PBE+D3(BJ) gives InS [C2/m] a volume of 22.9 Å³ per atom. Experiment gives InS (Pnnm) a volume of 23.29 Å³/atom (diffraction).

r2SCAN predicts that hexagonal NbW2MoS8 [No. 187] has a density of states within about 0.4 eV of the Fermi level of 0.183 states/eV per atom.

rev-vdW-DF2 gives tetragonal PbGeO2 [No. 129] a density of 7.346 g/cm³, a mean distance to the nearest neighbour of 2.178 Å, a lattice constant a of 3.804 Å, a lattice constant c of 9.744 Å and a mean distance from the Pb site to its 4 nearest neighbours of 2.295 Å.

MACE-MPA-0 (machine-learned potential) predicts that monoclinic Sn3GeSi2N8 [No. 6] (ε_biax = +2.4% in the (001) plane) has an energy relative to the unstrained cell of 10.27 meV/atom and a mean in-plane stress, positive in tension of 4.874 GPa.

LDA predicts that BaSrZr2O6 [P4/mmm] (remark: doubtful) has a hole mass (harmonic mean over directions) of 1.169 m_e.

LDA predicts that SnSiO4 [I41md] has a mean electron effective mass of 0.27 electron masses.

PBE gives tetragonal Cu2InAlS4 [No. 82] (ε_biax = +1% in the (001) plane) a volume of 20.4 Å³ per atom.

PBEsol gives tetragonal Ge2CoZnS4 [No. 123] a density of 3.798 g/cm³, a mean distance to the nearest neighbour of 2.283 Å, a lattice constant a of 4.359 Å, a lattice constant c of 9.155 Å and a mean distance from the Ge site to its 8 nearest neighbours of 2.939 Å.